Simulation summary

[SCAN] Ba₂MnTeO₆ (Fm3̄m) (remark: not the ground state): largest local magnetic moment (spin contribution) = 4.513 μ_B; vs expt.: ordered moment 4.34 μB (for Mn, 2.1 K, neutron powder diffraction)
[N12-SX] CdMn₂TiO₆ (R3): largest local magnetic moment (spin contribution) = 4.456 μ_B
[LDA] NaScMnCl₆ (P312): largest local magnetic moment (spin contribution) = 4.290 μ_B
[revTPSS] TiV₂MoO₆ (R3) (remark: doubtful): largest local magnetic moment (spin contribution) = 1.775 μ_B
[r2SCAN] Rb₂VI₃F (Immm), in the K₂VI₃F lattice: largest local magnetic moment (spin contribution) = 2.405 μ_B
[r2SCAN+rVV10] CuAgCoBr₄ (I4̄), +1.5% [110] uniaxial strain: largest local magnetic moment (spin contribution) = 2.493 μ_B, strain-induced change in total energy = 0.218 meV/atom, uniaxial stress (tension positive) = 0.179 GPa
[PBEsol] FrOsF₆ (R3̄m), -1% isotropic strain within the (101̄0) plane: largest local magnetic moment (spin contribution) = 1.586 μ_B, strain-induced change in total energy = 0.335 meV/atom, mean in-plane stress (negative in compression) = -0.272 GPa
[r2SCAN] CaMn2Bi2 (I4/mmm), at 0.5 GPa: largest local magnetic moment (spin contribution) = 4.299 μ_B; vs expt.: CaMn2Bi2 (P-3m1): ordered moment 3.85 μB (for Mn, at 5 K, by neutron diffraction, on a powder)